First-principles data

crystal  symmetry  theory  a [Å]  unit-cell edge length b [Å]  cell parameter along the c axis [Å]  mass per unit volume [g/cm^3]  mean nearest-neighbour distance [Å]  separation of the closest pair of atoms [Å]  experiment
orthorhombic manganese phosphide  Pnma, #62  GGA-PBE  5.200  3.170  5.853  5.915  2.267  2.267  a = 5.916 Å (orthorhombic, distorted NiAs type (Pbnm setting), single crystal, Pbnm setting, on the paper's own axes), density = 5.776 g/cm³ (X-ray)